| crystal | space group | case | functional | remark | result | observed |
|---|---|---|---|---|---|---|
| tetragonal CuK4O2RbSe | P4/mmm | - | B3PW91 | - | calculated widest gap near the Fermi level 3.065 eV; calculated gap between filled and empty levels 3.065 eV | - |
| cubic AlBe4Co | F-43m | Ir_{Co} center, site fraction 1/8 | r2SCAN0 | - | calculated widest gap near the Fermi level 1.581 eV; calculated gap between filled and empty levels 1.581 eV | - |
| rhombohedral BaO3Ti | - | Sr_{Ba} center, site fraction 1/7 | HSE06 | - | calculated widest gap near the Fermi level 3.884 eV; calculated gap between filled and empty levels 3.884 eV | undoped BaO3Ti (P4mm): band gap = 3.1 eV (bulk) |
| shcherbinaite (O5V2) | - | - | r2SCAN0 | - | calculated widest gap near the Fermi level 4.628 eV; calculated gap between filled and empty levels 4.628 eV | optical gap = 2.31 eV (powder, diffuse reflectance) |
| monoclinic Cd4Te5Zn | Cm | v_{Cd}× center (site 1 of 4), 30-atom supercell | HSE06 | - | calculated widest gap near the Fermi level 1.600 eV; calculated gap between filled and empty levels 0.000 eV | Cd0.8Zn0.2Te (alloy, F-43m): optical gap = 1.57 eV (300 K, transmission cut-on energy, optical transmission) |
| AgAlTe2 | I-42d | Zn substituting for Ag, 1 in 8 | HSE06 | - | calculated widest gap near the Fermi level 1.756 eV; calculated gap between filled and empty levels 0.000 eV | undoped AgAlTe2 (I-42d): band gap = 2.27 eV |
| monoclinic Cd5S3Se3Zn | Cm | - | HSE06 | - | calculated widest gap near the Fermi level 1.828 eV; calculated gap between filled and empty levels 1.828 eV | - |
| rhombohedral Al10MgO16 | R3m | Mg_{Al}× center (site 3 of 6), 27-atom supercell | LAK | - | calculated widest gap near the Fermi level 6.188 eV; calculated gap between filled and empty levels 0.000 eV | - |
| orthorhombic CaCl3K | Cmcm | Bi_{Ca} center, site fraction 1/6 | GW (G₀W₀@r2SCAN) | doubtful | calculated widest gap near the Fermi level 3.040 eV | - |
| Mg2CdSe3 | Cc | As substituting for Se (site 3 of 3), 5.56% As | PBE0-1/3 | doubtful | calculated widest gap near the Fermi level 2.247 eV | - |
| In2Ga6P7As | R3m | - | HSE06 | - | calculated widest gap near the Fermi level 1.711 eV; calculated gap between filled and empty levels 1.711 eV | - |
| InCdGaF6 | P312 | neutral F interstitial, 27-atom cell | PBEsol | - | calculated widest gap near the Fermi level 1.667 eV; calculated gap between filled and empty levels 0.401 eV | - |
| monoclinic Cd3S5Se3Zn5 | Pm | Mg_{Zn} center (site 3 of 5), site fraction 1/10 | PBE0-1/3 | - | calculated widest gap near the Fermi level 3.419 eV; calculated gap between filled and empty levels 3.419 eV | - |
| stannite Cu2SiTe4Zn | - | Ti_{Zn} center, site fraction 1/5 | r2SCAN+D3(BJ)-ATM | - | calculated widest gap near the Fermi level 0.325 eV; calculated gap between filled and empty levels 0.325 eV | undoped Cu2SiTe4Zn (tetragonal, I-42m): band gap = 1.47 eV |
| monoclinic Pb4S3Se2Sn | Cm | Cl_{Se} center (next to 6 Pb), site fraction 1/6 | HSE06 | - | calculated widest gap near the Fermi level 0.643 eV; calculated gap between filled and empty levels 0.000 eV | - |
| β-O2Pb | - | - | HSE06 | - | calculated widest gap near the Fermi level 0.393 eV; calculated gap between filled and empty levels 0.393 eV | optical gap = 1.7 eV (β) |